Simulation summary

Formula; Space group; System; Method; Remark; Result; experiment
Hf2ZrSnS8; P2/m; -; PBE+D3(BJ); -; "lattice constant a 6.303 Å; lattice constant b 3.620 Å; lattice constant c 11.54 Å; density 5.195 g/cm³; mean distance to the nearest neighbour 2.547 Å; β of the conventional cell 90.76 °"; -
CdTe; -; uniaxially strained by +1.2% along [001]; GGA-PBEsol; without LO-TO splitting; highest zone-center phonon 143 cm-1; unstrained CdTe (F-43m): highest zone-centre phonon = 141 cm⁻¹ (Raman scattering)
Li2AgBi; F-43m; -; r²SCAN; -; formation energy -0.39 eV/atom; -
tetragonal PbTiO3; P4mm; +0.8% uniaxial strain along [110]; PET-OMat-S+D3(BJ) (machine-learned potential); without LO-TO splitting; highest zone-center phonon 654 cm-1; unstrained PbTiO3 (tetragonal perovskite, P4mm): highest zone-centre phonon = 626.8 cm⁻¹ (ceramic, 300 K, unpolarised Raman)
TaNbAl6; C2/m; -; GGA-PBEsol; -; formation energy -0.38 eV/atom; -
WFeCo3Cu3; P-4m2; -; EAM (force field); without LO-TO splitting; highest zone-center phonon 294 cm-1; -
YScAlInN4; Cm; uniaxially strained by +1.2% along [001]; r²SCAN; -; calculated band gap 1.87 eV; -
ZrO2; Pnma; -; GGA-PBEsol; -; energy relative to the C2/m structure 114.2 meV/atom; -